Lattice constant a: theory against experiment

D03 Mg3La. Experiment gives 7.495 Å (cubic), 7.494 Å (BiF3 type) and 7.49 Å (DO3). Calculations give 7.502 Å with PBE, 7.426 Å with PBEsol and 7.488 Å with r2SCAN.

AsTlF6 (R-3). In the lab it is 7.508 Å (single crystal, 200 K, single-crystal X-ray diffraction) and 7.55 Å (powder XRD). Calculations give 7.471 Å with r2SCAN, 7.668 Å with HSE06 and 5.571 Å with PBEsol.

melilite-type Eu2MnSi2O7. Measurements give 8.139 Å (295 K, powder XRD). Calculations give 8.23 Å with PBE+U.

Ca4OCl6 (P63mc). Measurements give 9.07 Å and 9.033 Å (single crystal, 173 K, single-crystal X-ray diffraction). Calculations give 9.055 Å with r2SCAN.

PtZnC4N4 (P42/mcm). Experiment gives 5.359 Å (single crystal, 291 K, single-crystal X-ray diffraction). Calculations give 5.353 Å with r2SCAN and 5.444 Å with HSE06.

CeIrIn5 (P4/mmm). Measurements give 4.668 Å (powder X-ray diffraction) and 4.674 Å (tetragonal). Calculations give 4.65 Å with PBEsol.

CsH (Pm-3m). In the lab it is 3.82 Å (powder, 100 K). Calculations give 3.722 Å with PBEsol.

MgCu4In (F-43m). Measurements give 7.059 Å (diffraction). Calculations give 6.986 Å with r2SCAN.